GGA-PBEsol predicts that Ca<sub>2</sub>ScS<sub>3</sub> (P-3m1) (in the Ca<sub>2</sub>YS<sub>3</sub> lattice) has a DOS within ~0.2 eV of E<sub>F</sub> of 0.316 states/eV per atom.
HSE06+D3 gives CaClI (C2/m) a min. I–1NN distance of 3.135 Å and a longest I bond length in the first coordination shell of 3.148 Å.
PET-OMAD-S (machine-learned potential) gives Pt<sub>5</sub>Al<sub>3</sub> (Cmmm) a polycrystalline shear modulus in the Voigt-Reuss-Hill approximation of 74.96 GPa, an aggregate Young's modulus Y (VRH) of 200.9 GPa, a Poisson's ratio (Voigt–Reuss–Hill average) of 0.340, a v<sub>L</sub> (polycrystal) of 4.503 km/s, a transverse wave speed c<sub>T</sub> in a polycrystalline solid of 2.217 km/s and a Θ<sub>D</sub> (elastic) of 304.8 K.
optB88-vdW predicts that CdLa3O (Pm-3m) (+2% uniaxial strain along [110], other dimensions held) (remark: doubtful) has a DOS within ~0.2 eV of E<sub>F</sub> of 0.698 states/eV per atom.
HSE gives ZrSi (Pm-3m) a DOS within ~0.2 eV of E<sub>F</sub> of 0.999 states/eV per atom and a Fermi velocity averaged over the Fermi surface of 4.065 10⁵ m/s.
In experiments on BaZrO3 (cubic perovskite, Pm-3m), the smallest direct gap is 4.86 eV (UV-visible transmittance). r2SCAN+D3(BJ)-ATM predicts that BaZrO<sub>3</sub> (I4/mcm) has a calculated direct gap E<sub>g</sub>,dir of 3.764 eV.
PBEsol+U predicts that CaMg<sub>6</sub>In<sub>2</sub> (P4/mmm) has a DOS within ~0.2 eV of E<sub>F</sub> of 0.450 states/eV per atom.
BEEF-vdW predicts that MgAs<sub>3</sub>P (Pc) has a formation enthalpy of -0.23 eV/atom.